Computed values

Be4NiO5 (R3m); DFT (r2SCAN) (remark: the magnetic order is undecided); maximum atomic magnetic moment μ_max: 1.50 μB; net magnetization: 0.31 T; energy of the lowest non-ferromagnetic order relative to the ferromagnetic state: 0.0 meV per magnetic atom
orthorhombic Zn2MgO3 (Cmc21, No. 36); DFT (r2SCAN); ρ: 4.76 g/cc; cohesive energy of the solid: 4.24 eV/atom
orthorhombic VOF (vanadium(III) oxyfluoride) (Pmn21, No. 31); a test of r²SCAN+U's magnetic order (no splitting calculated); mean altermagnetic spin-splitting energy calculated with the HSE06 hybrid functional: 0.000 eV
tetragonal GaCd2LiTe4 (I-42m, No. 121); r²SCAN+rVV10; V/N: 32 Å³/atom
orthorhombic CuPd2V (Pmmm, No. 47); DFT (r2SCAN); V/N: 14 Å³/atom
cubic Co3TcV2Si2 (Pn-3m, No. 224); DFT (r2SCAN); bulk modulus: 245 GPa
Pa2ZnSi2 (P4/mbm), (100) surface; DFT (r2SCAN); specific surface energy: 1.5 J/m2
rhombohedral SnZrBaO5 (R-3m, No. 166); DFT (r2SCAN); ρ: 6.35 g/cc; decomposition energy ΔE_d (compound minus competing phases): 56 meV atom⁻¹; cohesive energy of the solid: 6.05 eV/atom
rhombohedral W3RhScO12 (R-3, No. 148), start: HSE06; derived from G0W0 from HSE06; ΔE_g (G₀W₀ − HSE06): 0.89 eV
rhombohedral HgBF4 (R-3m, No. 166); hybrid DFT (HSE06); theoretical energy gap: 3.9 eV
Ca3Ag4Si3 (Amm2); DFT (r2SCAN); formation energy: -0.4 eV/atom
γ-phosphorus(V) nitride; DFT (r2SCAN); bulk modulus: 146 GPa [observed: bulk modulus = 130.3 GPa (powder, high-pressure XRD)]
orthorhombic Ga2CdO2 (Pbca, No. 61); DFT (r2SCAN); formation energy: -1.3 eV/atom
O3-type sodium thiochromite; a test of r²SCAN's magnetic order (no splitting calculated); mean altermagnetic spin-splitting energy calculated with the HSE06 hybrid functional: 0.000 eV
triclinic ZrCuBa2N3 (P-1, No. 2); DFT (r2SCAN); ρ: 5.51 g/cc; decomposition energy ΔE_d (compound minus competing phases): 222 meV atom⁻¹; cohesive energy of the solid: 4.87 eV/atom
orthorhombic FeHoC2 (Amm2, No. 38); DFT (r2SCAN); G-modulus: 97 GPa; Young's modulus E: 242 GPa
triclinic ScNi2ErO5 (P-1, No. 2); r²SCAN+U (remark: 4f moments left out); maximum atomic magnetic moment μ_max: 1.67 μB; net magnetization: 0.00 T; energy of the lowest non-ferromagnetic order relative to the ferromagnetic state: -51 meV per magnetic atom
tetragonal Be3Fe4Si (310) surface (I4/mcm, No. 140); DFT-PBEsol; specific surface energy: 2.7 J/m2
trigonal AgCs3I2 (P-3m1, No. 164); DFT (r2SCAN); bulk modulus: 11 GPa
orthorhombic IrPaY (Pnma, No. 62); DFT (r2SCAN); G-modulus: 41 GPa; Young's modulus E: 109 GPa
In2Sn3Si2 (Cmc21); DFT (r2SCAN); ρ: 5.57 g/cc; decomposition energy ΔE_d (compound minus competing phases): 171 meV atom⁻¹; cohesive energy of the solid: 3.25 eV/atom; DOS at E_F: 0.25 per eV per atom
Ti5Co8Rh2In5 (I4/m), double counting: fixed, bands: r2scan, kelvin: 600; r²SCAN+DMFT at 600 K with a fixed double counting; relative DMFT spectral weight of the magnetic ions at the poorer gap edge (taken as 0 for no gap or a gap set by a wide band): 0.00 %
triclinic NaNbO3 (sodium metaniobate) (P-1, No. 2); DFT (r2SCAN); magnetization M: 0.0 μB per atom
monoclinic PmS2 (P21/c, No. 14); hybrid DFT (HSE06) (remark: 4f levels left out); theoretical E_g^dir: 1.75 eV
orthorhombic GaSe (gallium monoselenide) (Pbca, No. 61); vdW-DF-cx; formation energy: -0.5 eV/atom [observed: GaSe (phase not stated): formation enthalpy = -38 kcal/mol (298 K)]
V6ZnSn (I41/amd); DFT (r2SCAN); maximum atomic magnetic moment μ_max: 1.90 μB; net magnetization: 0.00 T
rhombohedral NbSnF6 (R-3, No. 148); r²SCAN+rVV10; V/N: 15 Å³/atom
LiInGe2 (P63/mmc); DFT (r2SCAN); ρ: 4.99 g/cc; cohesive energy of the solid: 3.02 eV/atom; DOS at E_F: 0.294 per eV per atom
monoclinic Cu3NiCo2As3 (P21/m, No. 11); r²SCAN+rVV10 (remark: the magnetic order is undecided); magnetization M: 0.1 μB per atom
Cu2Pd3Se4 (P21); DFT (r2SCAN); magnetization M: 0.0 μB per atom
Sr2Ru2O7 (Fd-3m); DFT (r2SCAN); magnetization M: 0.0 μB per atom
monoclinic In2MgCu2S5 (Cm, No. 8); hybrid DFT (HSE06); theoretical E_g^dir: 1.30 eV; ρ: 4.12 g/cc; decomposition energy ΔE_d (compound minus competing phases): 19 meV atom⁻¹